Within r2SCAN+rVV10, from the optical spectrum, Ca2PtCuP2 (P-6m2) is found to have a free-carrier plasma frequency ω_p of 4.10 eV.
Within r²SCAN, tetragonal MnW2B2 (P4/mbm) is found to have a magnetic moment per atom of 0.00 μB per atom.
Within HSE06, lanthanum tantalum oxynitride perovskite (Imma) is found to have a calculated smallest valence-to-conduction band separation at the same k-point of 1.49 eV, a calculated electronic band gap E_g with SOC included of 1.33 eV, a density of 9.25 g/cm^3 and an energy relative to competing phases of 49 meV atom⁻¹. Experimentally, LaTaON2 (alloy, Imma) has a band gap of 2.0 eV (optical measurement). Experimentally, LaTaON2 (perovskite) has an optical gap of 2.0 eV (powder, from absorption onset wavelength, diffuse reflectance).
Within r²SCAN, PaRu2Ga (P4/mmm) is found to have a density of 12.63 g/cm^3, an E_coh per atom of 5.79 eV atom⁻¹ and an electronic density of states at the Fermi level N(E_F) of 1.068 per eV per atom.
tetragonal Pt4La3Ge16 (I4/mmm) was studied in r²SCAN, where its density equals 8.37 g/cm^3, its E_coh per atom equals 4.66 eV atom⁻¹ and its electronic density of states at the Fermi level N(E_F) equals 0.157 per eV per atom.
trigonal TiSeS (P-3m1) was studied in anisotropic Eliashberg theory in PBEsol, where its anisotropic Eliashberg T_c equals 1.3 K.
triclinic In2CuSe3I (P1) was studied in r2SCAN+rVV10, where its density equals 5.50 g/cm^3, its energy relative to competing phases equals 54 meV atom⁻¹ and its E_coh per atom equals 3.25 eV atom⁻¹.
orthorhombic IrPtO4 (Fdd2) (wavelength: 633, thickness: 200) was studied in PBEsol, from the optical spectrum, where its free-carrier plasma frequency ω_p equals 1.63 eV.
Within r2SCAN+D4, cubic Li6NBr3 (Fm-3m) is found to have a magnetic moment per atom of 0.00 μB per atom.
Within r2SCAN+rVV10, ZnTe (P6422) is found to have a V/N of 25.5 Å³ per atom. In experiments on ZnTe (F-43m), the volume is 28.22 Å³/atom (diffraction).
trigonal dicalcium nitride (Ca2N) (P-3m1) was studied in GGA-PBEsol, where its smallest principal value of the phonon-limited resistivity tensor at 300 K equals 6.73 uOhm cm, its resistivity anisotropy ρ_max/ρ_min equals 15.77, its phonon contribution to the electrical resistivity at 77 K (Ziman formula) equals 0.87 uOhm cm, its temperature coefficient of resistivity (TCR) due to electron-phonon scattering at 300 K equals 0.41 % per K, its Drude relaxation time at 300 K equals 66.3 fs and its PBEsol plasma energy equals 2.75 eV. When Ca2N (R-3m) is measured, the plasma energy is 2.78 eV (Drude-Lorentz fit to reflectivity).
tetragonal LiCs2SbS4 (I-42m) was studied in r2SCAN+rVV10, for one domain at 0 K, where its absolute c-axis piezoelectric strain coefficient d_33 equals 0.0 pC/N.
Within r2SCAN, harmonic, trigonal calcium magnesium nitride (CaMg2N2) (P-3m1) is found to have a lowest zone-center optical phonon frequency from r2SCAN (imaginary modes shown as negative) of 188 cm-1, a max. phonon frequency at q = 0 (r2SCAN, without NAC) of 517 cm-1, a lowest r2SCAN phonon frequency at zone-boundary points q = G/2 (negative if imaginary) of 135 cm-1, a largest imaginary phonon frequency (r2SCAN, given as negative, 0 if none) of 0 cm-1, a maximum phonon wavenumber at the r2SCAN level of 657 cm-1 and a centre of gravity of the r²SCAN vibrational density of states of 351 cm-1.
K10Na9Cl19 (C2/m) was studied in r2SCAN+rVV10, where its static dielectric constant ε_0 equals 7.9.
Within r²SCAN, tetragonal calcium perrhenate (CaRe2O8) (P4/nnc) (remark: without LO-TO splitting) is found to have a highest optical phonon frequency at Γ of 1023 cm-1.
Within r²SCAN, hexagonal Cu2Ra (P6/mmm) is found to have a magnetic moment per atom of 0.00 μB per atom.
cubic AlIrLi2 (F-43m) was studied in r²SCAN, where its ρ_ph(300 K) along the best-conducting direction (r2SCAN) equals 6.40 uOhm cm, its r2SCAN electrical resistivity anisotropy ratio (max/min) equals 1, its r2SCAN electron-phonon resistivity at 77 K in the Ziman approximation equals 0.92 uOhm cm, its phonon-limited (1/ρ)(dρ/dT) at T = 300 K from r2SCAN equals 0.39 % per K, its τ_Drude (300 K, r2SCAN) equals 17.3 fs and its ħω_p (r²SCAN) equals 6.64 eV.
Within r²SCAN, cubic Pt3NaO4 (Pm-3n) is found to have a signed spin polarisation of the current (majority +, minority −) of 0.0 %, a lowest Drude plasma frequency in any crystal direction of 4.22 eV, a maximum plasma frequency over all directions of 4.22 eV, a ρλ product of 22.4 10⁻¹⁶ Ω m², a ρ_0λ along the optimal transport axis of 22.4 10⁻¹⁶ Ω m² and a worst-axis ρλ product of 22.4 10⁻¹⁶ Ω m².
Sc5Pt4Si6 (Immm) was studied in r2SCAN, from the optical spectrum, where its free-carrier plasma frequency ω_p equals 2.28 eV.
Within r2SCAN+D4, rhombohedral NbSBr (R3m) is found to have a smallest separation ΔE_min to the next band for near-edge hole states of 2.73 eV, a hole effective mass in the lightest direction of 0.79 m₀, a highest hole effective mass in any crystal direction of 1.30 m₀, an energy separation to the next band at the valence band maximum of 2.81 eV, an energy of the lowest opposite-spin conduction state above the conduction band minimum of 0.00 eV and an energy separation between the VBM and the opposite-spin valence band edge of 0.00 eV.
Within r2SCAN, for the best-conducting or the mean polarisation, InTaS2 (P63/mmc) is found to have a lowest plasmon energy (best-conducting or mean polarization) of 19.86 eV.
tetragonal tungstic oxide (P4/nmm) was studied in r2SCAN+D4, where its density equals 6.94 g/cm^3 and its energy relative to competing phases equals 13 meV atom⁻¹. As measured, WO3 (monoclinic, P21/c) has a density of 7.2 g/cm³.
tetragonal potassium fluoborate (KBF4) (P-42_1c) was studied in r2SCAN, of the electrons alone, at long wavelengths, where its refractive index n equals 1.327 and its Δn equals 0.008. In the lab, KBF4 (Pnma) shows a size of the birefringence of 0.001. In the lab, KBF4 (avogadrite, Pnma) shows a refractive index of 1.3 (at 589 nm).
hexagonal InSrON (P6_3mc) was studied in r²SCAN, where its density equals 5.74 g/cm^3, its energy relative to competing phases equals 115 meV atom⁻¹ and its E_coh per atom equals 4.38 eV atom⁻¹.
Within r²SCAN, cubic CdPtLi2 (F-43m) is found to have an enthalpy of formation of -0.48 eV atom⁻¹.
Within an independent-particle absorption spectrum (r2SCAN+rVV10, shifted to G0W0's gap), rhombohedral NbTeI (R3m) (gap: G0W0, wavelength: 1064, thickness: 500) is found to have a calculated energy of the absorption threshold above the fundamental gap of 0.04 eV and a variation of the optical absorption onset with polarisation of 0.00 eV.
Within r²SCAN, orthorhombic Ga6RuMo (Cmmm) is found to have a density of 6.90 g/cm^3, an energy relative to competing phases of 68 meV atom⁻¹ and an E_coh per atom of 3.84 eV atom⁻¹.
rhombohedral Pb2Si2PoO8 (R-3m) was studied in r2SCAN+rVV10, where its V/N equals 13.3 Å³ per atom.
tetragonal AlNaSiS4 (I-4) was studied in HSE06, where its calculated bandgap equals 5.12 eV.
rhombohedral Sb4Te2Se (R-3m) (temperature: 300, doping: 20) was studied in r²SCAN, where its transport effective mass of electrons for n = 10²⁰ cm⁻³ at 300 K equals 0.22 m₀, its complexity factor (n-type, 10²⁰ carriers/cm³, 300 K) equals 14.9, its best-axis power factor S²σ at optimal electron doping at 300 K for a relaxation time of 10 fs equals 32.7 μW/(cm K²), its hole m*_cond at p = 10²⁰ cm⁻³ and 300 K equals 0.14 m₀, its complexity factor N_v*K* at a hole doping level of 10²⁰ cm⁻³ and T = 300 K equals 5.5 and its doping-optimized p-type power factor along the most favorable axis at 300 K for a 10 fs scattering time equals 10.9 μW/(cm K²).
orthorhombic niobium dioxide chloride (NbO2Cl) (Pnma) was studied in r2SCAN+rVV10, where its V/N equals 15.9 Å³ per atom.
Within r²SCAN, BaBiPo3 (P4/nmm) is found to have a photon-energy span of the hyperbolic band of 2.15 eV, a CIELAB chroma of 10, a L* value of 85, an a* (redness/greenness) of -1, a b* value of 10 and a lowest principal plasma energy of 0.15 eV.